{"formula": "wurtzite ZnS", "sg": "P6₃mc, hexagonal", "case": "Bi_Zn, 1 in 18", "xc": "PBEsol", "remark": "doubtful: the moment doesn't fit the electron count, so bands are partly filled on this k-mesh", "total spin moment ms of the cell [μ_B]": 0.750, "largest on-site spin moment [μ_B]": 0.170}
{"formula": "AgBa₄Ge", "sg": "C2/c, monoclinic", "case": "Cᵢ×, 24-atom cell, from the pure elements", "xc": "MACE-MPA-0 (machine-learned potential)", "E_f [eV]": 1.44}
{"formula": "USbTe", "sg": "P4/nmm, tetragonal", "experimental value": "ordered moment = 1.93 μB (tetragonal P4/nmm, single crystal, for U, magnetization)", "xc": "r2SCAN", "density of states N(E) averaged over approximately EF ± 0.4 eV [states/eV per atom]": 0.922, "spin polarization P close to the Fermi level [%]": 79.79, "largest on-site spin moment [μ_B]": 2.623}
{"formula": "ordered Pt₂AgSe₃.₇₅S₀.₂₅", "sg": "Pm, monoclinic", "xc": "GFN1-xTB (tight binding)", "density of states N(E) averaged over approximately EF ± 0.4 eV [states/eV per atom]": 0.491}
{"formula": "AlNb₁₄Ti", "sg": "P4/mmm, tetragonal", "case": "V_Nb× (site 1 of 5), 32-atom cell, from the pure elements", "xc": "HSE06", "remark": "doubtful: it includes the strain energy of another functional's geometry", "E_f [eV]": 2.67}
{"formula": "Ru₃Sr₂O₈", "sg": "C2/m, monoclinic", "case": "(110) facet, 10.8 Å film", "xc": "PBEsol", "remark": "doubtful", "electron work function [eV]": 3.70}
{"formula": "Al₆Ni₅Pt", "sg": "P4/mmm, tetragonal", "xc": "r2SCAN", "length of lattice vector a [Å]": 2.876, "c-axis lattice parameter [Å]": 17.68}
{"formula": "SnPdSe₂", "sg": "R3̄m, rhombohedral", "case": "(112̄0) facet, 5.9 Å film", "xc": "PBEsol", "density of states N(E) averaged over approximately EF ± 0.2 eV [states/eV per atom]": 0.597}
{"formula": "RuTa₃", "sg": "Fm3̄m, cubic", "case": "(110) facet, 4.5 Å film", "xc": "HSE06", "remark": "doubtful: it includes the strain energy of another functional's geometry", "surface formation energy [J/m²]": 2.64}
{"formula": "AgNaF₂", "sg": "P6₃/mmc, hexagonal", "case": "V_Ag×, 32-atom cell, from the pure elements", "xc": "r2SCAN", "remark": "doubtful: it includes the strain energy of another functional's geometry", "E_f [eV]": 1.29}
{"formula": "C14 Laves phase ScTc2", "sg": "P63/mmc", "case": "(10-10) surface, 13.5 Å film", "xc": "GAM", "electron work function [eV]": 3.50}
{"formula": "NiPd₉Fe₂", "sg": "P4/mmm, tetragonal", "case": "V_Ni×, 48-atom cell", "xc": "PBEsol", "density of states N(E) averaged over approximately EF ± 0.4 eV [states/eV per atom]": 1.089, "spin polarization P close to the Fermi level [%]": -35.53, "largest on-site spin moment [μ_B]": 3.300}
{"formula": "PbPoMnO6", "sg": "P312", "case": "neutral Pb interstitial, 27-atom cell", "xc": "r2SCAN", "maximum host-atom displacement Δr_max [Å]": 0.402}
{"formula": "In2Ga2PSb3", "sg": "P3m1", "case": "(11-20) surface, 10.8 Å film", "xc": "HSE06", "electron affinity (EA) [eV]": 3.68}
{"formula": "Cr₄V₅", "sg": "I4/mmm, tetragonal", "case": "(110) facet, 18.4 Å film", "xc": "HSEsol", "calculated E_gap [eV]": 0.00}
{"formula": "Ru₃Cr", "sg": "P6₃/mmc, hexagonal", "xc": "rev-vdW-DF2", "calculated E_gap [eV]": 0.00}